GGA-PBEsol predicts that an atomically thin sheet of Al2GaIn3Se6 has a cell parameter a of 6.679 angstrom, a mean NN distance of 2.543 angstrom, an out-of-plane distance between the outermost atoms of 5.122 angstrom, a minimum first-shell coordination distance d_min of Ga of 2.528 angstrom and a maximum distance from Ga to its first-shell neighbors of 2.623 angstrom. GGA-PBEsol gives InGaAl2Sb4 (Pmm2) a cell parameter a of 4.415 angstrom, a b lattice parameter of 8.845 angstrom, a unit-cell parameter c of 6.216 angstrom, a D_calc of 4.963 g/cm³, a mean NN distance of 2.676 angstrom and a minimum first-shell coordination distance d_min of Sb of 2.644 angstrom. GGA-PBE predicts that Ca2CoGa3 (Fmmm) has a cell parameter a of 7.371 angstrom, a b lattice parameter of 8.879 angstrom and a unit-cell parameter c of 15.33 angstrom. GGA-PBE predicts that BFeMo (Fmmm, No. 69) has a cell parameter a of 4.542 angstrom, a b lattice parameter of 7.490 angstrom, a unit-cell parameter c of 7.654 angstrom, a D_calc of 8.296 g/cm³, a mean NN distance of 2.276 angstrom and a minimum first-shell coordination distance d_min of Fe of 2.259 angstrom. GGA-PBE predicts that ordered MnSe0.5Te0.5 (P-6m2, No. 187) (under biaxial strain of -1% in the (11-20) plane) has a cell parameter a of 3.900 angstrom, a unit-cell parameter c of 6.275 angstrom, a D_calc of 6.296 g/cm³, a mean NN distance of 2.706 angstrom, a minimum first-shell coordination distance d_min of Te of 2.809 angstrom and a maximum distance from Te to its first-shell neighbors of 2.822 angstrom. GGA-PBE gives PbMg3S4 (R3m) (at 4 GPa) a cell parameter a of 3.978 angstrom, a unit-cell parameter c of 41.95 angstrom, a D_calc of 3.538 g/cm³, a mean NN distance of 2.456 angstrom, a minimum first-shell coordination distance d_min of Pb of 2.732 angstrom and a maximum distance from Pb to its first-shell neighbors of 2.966 angstrom. GGA-PBEsol gives FeNdNi4 (P-6m2, No. 187) (-2.4% axial strain in the [0001] direction) a cell parameter a of 4.937 angstrom, a unit-cell parameter c of 3.802 angstrom, a D_calc of 8.997 g/cm³, a mean NN distance of 2.455 angstrom, a minimum first-shell coordination distance d_min of Fe of 2.377 angstrom and a maximum distance from Fe to its first-shell neighbors of 2.377 angstrom. GGA-PBE predicts that HfO8TiZr2 (I-42m, No. 121) (+0.8% axial strain in the [001] direction) has a cell parameter a of 5.058 angstrom, a unit-cell parameter c of 10.62 angstrom, a D_calc of 6.562 g/cm³, a mean NN distance of 1.987 angstrom, a minimum first-shell coordination distance d_min of Ti of 1.860 angstrom and a maximum distance from Ti to its first-shell neighbors of 1.860 angstrom. PBE+D3(BJ) predicts that ordered Mg0.5Hg0.5I2 (P-4m2, No. 115) has a cell parameter a of 4.355 angstrom, a unit-cell parameter c of 12.63 angstrom, a D_calc of 5.077 g/cm³ and a mean NN distance of 2.792 angstrom. GGA-PBEsol predicts that CdSnSb2 (P3m1) (+2% uniaxial strain along [0001]) has a cell parameter a of 4.574 angstrom, a unit-cell parameter c of 7.618 angstrom, a D_calc of 5.710 g/cm³, a mean NN distance of 2.791 angstrom, a minimum first-shell coordination distance d_min of Cd of 2.728 angstrom and a maximum distance from Cd to its first-shell neighbors of 2.914 angstrom. GGA-PBEsol predicts that Hf3Zr3Al2N2 (Amm2) (+3.6% biaxial strain in the (100) plane) has a cell parameter a of 8.671 angstrom, a b lattice parameter of 3.430 angstrom, a unit-cell parameter c of 11.78 angstrom, a D_calc of 8.449 g/cm³, a mean NN distance of 2.384 angstrom and a minimum first-shell coordination distance d_min of N of 2.222 angstrom. GGA-PBEsol gives Co4Fe5Ni (P4/mmm, No. 123) a cell parameter a of 2.819 angstrom, a unit-cell parameter c of 13.81 angstrom, a D_calc of 8.685 g/cm³, a mean NN distance of 2.421 angstrom, a minimum first-shell coordination distance d_min of Co of 2.410 angstrom and a maximum distance from Co to its first-shell neighbors of 2.819 angstrom. GGA-PBEsol predicts that CaHfAs2 (R-3m) (+0.5% biaxial strain in the (0001) plane) has a cell parameter a of 3.907 angstrom, a unit-cell parameter c of 20.09 angstrom, a D_calc of 6.912 g/cm³, a mean NN distance of 2.762 angstrom, a minimum first-shell coordination distance d_min of Ca of 2.911 angstrom and a maximum distance from Ca to its first-shell neighbors of 2.911 angstrom. r²SCAN+D3(BJ) predicts that ZrCl4 (P2/c) has a cell parameter a of 6.311 angstrom, a b lattice parameter of 7.352 angstrom, a unit-cell parameter c of 6.220 angstrom, a D_calc of 2.837 g/cm³, a mean NN distance of 2.393 angstrom and a lattice angle β of the conventional cell of 109.1 °. As measured, ZrCl4 (P2/c) has a = 6.361, b = 7.407, c = 6.256 Å (X-ray diffraction, on the paper's own axes) and a density of 2.8 g/cm³ (specific gravity). GGA-PBE predicts that ordered Si0.5Ge0.5 (P3m1, No. 156) (under biaxial strain of +1.6% in the (0001) plane) has a cell parameter a of 4.025 angstrom, a unit-cell parameter c of 12.92 angstrom, a D_calc of 3.690 g/cm³, a mean NN distance of 2.425 angstrom, a minimum first-shell coordination distance d_min of Ge of 2.430 angstrom and a maximum distance from Ge to its first-shell neighbors of 2.508 angstrom. r²SCAN+rVV10 predicts that alpha-mercurous molybdate (C2/c, No. 15) has a cell parameter a of 8.717 angstrom, a b lattice parameter of 11.58 angstrom, a unit-cell parameter c of 4.896 angstrom, a D_calc of 8.274 g/cm³, a mean NN distance of 1.913 angstrom and a lattice angle β of the conventional cell of 114.3 °. r²SCAN predicts that cubic perovskite lanthanum cobaltite has a cell parameter a of 3.813 angstrom, a D_calc of 7.365 g/cm³, a mean NN distance of 2.064 angstrom, a minimum first-shell coordination distance d_min of Co of 1.906 angstrom and a maximum distance from Co to its first-shell neighbors of 1.906 angstrom. Experimentally, it has a = 3.82 Å (diffraction). Experimentally, LaCoO3 (perovskite, R-3c) has a density of 7.3 g/cm³ (from unit-cell volume). PBE+D3(BJ) gives N2PbZr (P3m1, No. 156) a cell parameter a of 3.519 angstrom, a unit-cell parameter c of 7.296 angstrom, a D_calc of 6.928 g/cm³, a mean NN distance of 2.133 angstrom, a minimum first-shell coordination distance d_min of Zr of 2.046 angstrom and a maximum distance from Zr to its first-shell neighbors of 2.090 angstrom. rev-vdW-DF2 gives GeSbScTe4 (R3m, No. 160) a cell parameter a of 4.186 angstrom, a unit-cell parameter c of 41.46 angstrom, a D_calc of 5.935 g/cm³ and a mean NN distance of 2.913 angstrom. GGA-PBE predicts that LaNi2P2 (I4/mmm, No. 139) (-1% axial strain in the [110] direction) has a cell parameter a of 3.994 angstrom, a unit-cell parameter c of 9.693 angstrom, a D_calc of 6.834 g/cm³, a mean NN distance of 2.462 angstrom, a minimum first-shell coordination distance d_min of La of 3.080 angstrom and a maximum distance from La to its first-shell neighbors of 3.140 angstrom. As measured, unstrained LaNi2P2 (I4/mmm) has a = 4.01, c = 9.604 Å (295 K, X-ray diffraction). LDA predicts that CuNiTi (I4mm, No. 107) (+2% axial strain in the [110] direction) has a cell parameter a of 3.091 angstrom, a unit-cell parameter c of 7.669 angstrom, a D_calc of 7.710 g/cm³, a mean NN distance of 2.486 angstrom, a minimum first-shell coordination distance d_min of Cu of 2.497 angstrom and a maximum distance from Cu to its first-shell neighbors of 2.582 angstrom. GGA-PBE predicts that In2O6W (P42/mnm, No. 136) (under biaxial strain of -1% in the (001) plane) has a cell parameter a of 4.828 angstrom, a unit-cell parameter c of 9.716 angstrom, a D_calc of 7.470 g/cm³, a mean NN distance of 1.979 angstrom, a minimum first-shell coordination distance d_min of W of 1.934 angstrom and a maximum distance from W to its first-shell neighbors of 1.935 angstrom. GGA-PBE predicts that A15 Nb3Sb has a cell parameter a of 5.285 angstrom, a D_calc of 9.011 g/cm³, a mean NN distance of 2.720 angstrom, a minimum first-shell coordination distance d_min of Sb of 2.954 angstrom and a maximum distance from Sb to its first-shell neighbors of 2.954 angstrom. In the lab, Nb3Sb (Pm-3n) shows a = 5.26 Å (powder) and a density of 9.126 g/cm³ (β-W). GGA-PBEsol predicts that NaNbO3 (sodium niobate) (Amm2, No. 38) (-1% axial strain in the [010] direction) has a cell parameter a of 3.917 angstrom, a b lattice parameter of 5.539 angstrom, a unit-cell parameter c of 5.675 angstrom, a D_calc of 4.421 g/cm³, a mean NN distance of 2.012 angstrom and a minimum first-shell coordination distance d_min of Nb of 1.872 angstrom. In experiments on unstrained NaNbO3 (orthorhombic, Pbcm), the density is 4.55 g/cm³. GGA-PBE predicts that ordered Zr0.5Ti0.5O2 (P21212, No. 18) (under biaxial strain of -0.5% in the (010) plane) has a cell parameter a of 4.742 angstrom, a b lattice parameter of 5.155 angstrom, a unit-cell parameter c of 5.675 angstrom, a D_calc of 4.862 g/cm³, a mean NN distance of 1.965 angstrom and a minimum first-shell coordination distance d_min of Zr of 2.033 angstrom. Measurements on unstrained Zr0.5Ti0.5O2 (orthorhombic, Pbcn) find a density of 5.15 g/cm³ (theoretical density from unit cell). GGA-PBE predicts that HfHo2Ni15Tm2 (P4/mmm, No. 123) has a cell parameter a of 3.789 angstrom and a unit-cell parameter c of 19.02 angstrom. GGA-PBE predicts that AgCu3Ni2Sn2 (Amm2, No. 38) (under biaxial strain of +1.5% in the (010) plane) has a cell parameter a of 4.456 angstrom, a b lattice parameter of 5.602 angstrom, a unit-cell parameter c of 9.608 angstrom, a D_calc of 9.046 g/cm³, a mean NN distance of 2.657 angstrom and a minimum first-shell coordination distance d_min of Sn of 2.682 angstrom. r²SCAN predicts that HfZrMo2N4 (Pmm2) (-1% biaxial strain in the (001) plane) has a cell parameter a of 2.967 angstrom, a b lattice parameter of 5.510 angstrom, a unit-cell parameter c of 5.239 angstrom, a D_calc of 10.04 g/cm³, a mean NN distance of 2.199 angstrom and a minimum first-shell coordination distance d_min of N of 2.192 angstrom. GGA-PBEsol gives Mg2CdAsP (Pmm2) (-1.2% uniaxial strain along [010]) a cell parameter a of 3.834 angstrom, a b lattice parameter of 3.810 angstrom, a unit-cell parameter c of 20.77 angstrom, a D_calc of 4.382 g/cm³, a mean NN distance of 2.641 angstrom and a minimum first-shell coordination distance d_min of As of 2.687 angstrom. rev-vdW-DF2 predicts that AgClO4Pb4 (P4/n, No. 85) has a cell parameter a of 8.252 angstrom, a unit-cell parameter c of 6.301 angstrom, a D_calc of 8.019 g/cm³, a mean NN distance of 2.296 angstrom, a minimum first-shell coordination distance d_min of Pb of 2.242 angstrom and a maximum distance from Pb to its first-shell neighbors of 2.290 angstrom. Measurements on AgClO4Pb4 (P4/n) find a = 8.197, c = 6.257 Å (diffraction). GGA-PBE gives MoNi4 (I4/m, No. 87) (under biaxial strain of +1.5% in the (001) plane) a cell parameter a of 5.817 angstrom, a unit-cell parameter c of 3.491 angstrom, a D_calc of 9.296 g/cm³, a mean NN distance of 2.534 angstrom, a minimum first-shell coordination distance d_min of Ni of 2.533 angstrom and a maximum distance from Ni to its first-shell neighbors of 2.606 angstrom. Experimentally, unstrained MoNi4 (D1a, I4/m) has a = 5.73, c = 3.57 Å. r²SCAN predicts that AuCs2I6P (P4/mmm, No. 123) has a cell parameter a of 5.668 angstrom, a unit-cell parameter c of 12.14 angstrom, a D_calc of 5.345 g/cm³ and a mean NN distance of 3.062 angstrom.